r2SCAN meta-GGA run on C5 Hf2 Nb1 Ti2 (Imm2) finished: lattice constant a = 3.174 Å, lattice parameter b = 4.496 Å, c-axis length = 15.86 Å, mass density = 8.890 g/cm^3, mean nearest-neighbour (NN) spacing = 2.215 Å, average distance from Ti to its 6 nearest neighbors = 2.218 Å
DFT (PBE) run on rock-salt ScN (Fm-3m), Ti-on-Sc substitution, 6.25% Ti-doped finished: lattice constant a = 4.496 Å, average nearest-neighbor distance at the 6-coordinate dopant site = 2.175 Å, ΔV/V (per-atom volumes) = -1.422 %
PBE+D3(BJ) run on Hf1 S3 Se1 Zr1 (P3m1), Cl-on-Se substitution, 1 out of 4 finished: lattice constant a = 3.624 Å, c-axis length = 11.81 Å, average nearest-neighbor distance at the 3-coordinate dopant site = 2.659 Å, ΔV/V (per-atom volumes) = -1.034 %
r2SCAN meta-GGA run on H1 Li4 N1 (I41/a) finished: lattice constant a = 4.832 Å, c-axis length = 9.833 Å [experiment: a = 4.877, c = 9.877 Å (293 K, diffraction)]
DFT (PBE) run on lautite (CuAsS), Co-on-Cu substitution, 1 out of 8 finished: lattice constant a = 11.44 Å, lattice parameter b = 3.808 Å, c-axis length = 5.449 Å, average nearest-neighbor distance at the 4-coordinate dopant site = 2.249 Å, ΔV/V (per-atom volumes) = -0.984 %
DFT (PBE) run on Al7 As3 P4 (R3m), Sn-on-P substitution (site 1 of 4), 8.33% Sn-doped finished: lattice constant a = 3.986 Å, c-axis length = 68.34 Å, average nearest-neighbor distance at the 4-coordinate dopant site = 2.623 Å, ΔV/V (per-atom volumes) = 1.898 %
DFT (PBEsol) run on As1 Mn2 Na2 Sb1 (P4mm), Zr-on-Na substitution (9-fold site), 1 out of 8 finished: lattice constant a = 4.106 Å, c-axis length = 7.119 Å, average nearest-neighbor distance at the 9-coordinate dopant site = 2.910 Å, ΔV/V (per-atom volumes) = -4.380 %
DFT (PBEsol) run on Hf1 Si2 Zr1 (Pmc21), W-on-Hf substitution, 25% W-doped finished: lattice constant a = 3.755 Å, lattice parameter b = 5.193 Å, c-axis length = 6.798 Å, average nearest-neighbor distance at the 7-coordinate dopant site = 2.683 Å, ΔV/V (per-atom volumes) = -2.490 %
PBE+D3(BJ) run on Sb2 Se2 Te1 (R3m) finished: lattice constant a = 4.107 Å, c-axis length = 28.60 Å, mass density = 6.308 g/cm^3, mean nearest-neighbour (NN) spacing = 2.909 Å, mean spacing of neighbouring layers = 9.534 Å [experiment: a = 4.112, c = 29.495 Å (diffraction)]
DFT (PBE) run on Br2 Cl1 I1 In2 Tl2 (P4mm) finished: lattice constant a = 4.079 Å, c-axis length = 8.470 Å, mass density = 5.659 g/cm^3, mean nearest-neighbour (NN) spacing = 3.269 Å, average distance from Cl to its 14 nearest neighbors = 3.890 Å, average distance from I to its 14 nearest neighbors = 3.855 Å
DFT (PBE) run on Re1 Ru3 (P63/mmc) finished: lattice constant a = 5.472 Å, c-axis length = 4.326 Å
DFT (PBEsol) run on N5 Sc4 Y1 (R-3m), O-on-N substitution (site 2 of 3), 1 out of 15 finished: lattice constant a = 3.213 Å, c-axis length = 39.41 Å, average nearest-neighbor distance at the 6-coordinate dopant site = 2.298 Å, ΔV/V (per-atom volumes) = -0.263 %
DFT (PBEsol) run on Ni3Sn (P63/mmc) finished: lattice constant a = 5.231 Å, c-axis length = 4.194 Å [experiment: a = 5.29, c = 4.24 Å (DO19)]
DFT (PBE) run on Al3 Ga1 O6 (R-3) finished: lattice constant a = 4.928 Å, c-axis length = 13.69 Å
DFT (PBEsol) run on Na3AuO (Pm-3m) finished: lattice constant a = 4.548 Å, mass density = 4.976 g/cm^3, mean nearest-neighbour (NN) spacing = 2.462 Å, average distance from Au to its 12 nearest neighbors = 3.216 Å
DFT (PBE) run on Al3 Ga1 In2 P6 (Cm) finished: lattice constant a = 6.924 Å, lattice parameter b = 12.00 Å, c-axis length = 6.919 Å
DFT (PBEsol) run on Se4 Sn1 Zr1 (I-4) finished: lattice constant a = 5.755 Å, c-axis length = 10.92 Å, mass density = 4.830 g/cm^3, mean nearest-neighbour (NN) spacing = 2.537 Å, average distance from Zr to its 4 nearest neighbors = 2.534 Å
DFT (PBE) run on S1 Se1 Zn2 (P3m1), Al-on-Zn substitution (site 1 of 6), 16.7% Al-doped finished: lattice constant a = 4.013 Å, c-axis length = 19.41 Å, average nearest-neighbor distance at the 4-coordinate dopant site = 2.464 Å, ΔV/V (per-atom volumes) = 3.146 %
PBE+D3(BJ) run on Mo3 S6 Se2 W1 (P3m1), Br-on-Se substitution (next to 3 W), 1 out of 6 finished: lattice constant a = 3.175 Å, c-axis length = 24.50 Å, average nearest-neighbor distance at the 3-coordinate dopant site = 2.619 Å, ΔV/V (per-atom volumes) = -0.313 %
DFT (PBEsol) run on La4 Pb3 (I-43d) finished: lattice constant a = 9.764 Å, mass density = 8.401 g/cm^3, mean nearest-neighbour (NN) spacing = 3.250 Å, average distance from Pb to its 8 nearest neighbors = 3.383 Å [experiment: a = 9.819 Å (diffraction)]
PBE+D3(BJ) run on S4 Ta1 W1 (P-6m2) finished: lattice constant a = 3.227 Å, c-axis length = 12.04 Å
r2SCAN meta-GGA run on Si7 Sn1 (P-4m2) finished: lattice constant a = 3.939 Å, c-axis length = 11.19 Å
DFT (PBE) run on C2 Pt1 Rb2 (P-3m1), N-on-C substitution, 1 out of 12 finished: lattice constant a = 5.493 Å, c-axis length = 5.217 Å, average distance from the dopant atom to the nearest neighboring atom = 1.221 Å, ΔV/V (per-atom volumes) = 0.378 %
r2SCAN meta-GGA run on TiPt3Si4 (Pm), Ga substituting for Si (site 1 of 4), 1 in 16 finished: lattice constant a = 5.551 Å, lattice parameter b = 3.574 Å, c-axis length = 6.197 Å, average nearest-neighbor distance at the 8-coordinate dopant site = 2.665 Å, ΔV/V (per-atom volumes) = 0.524 %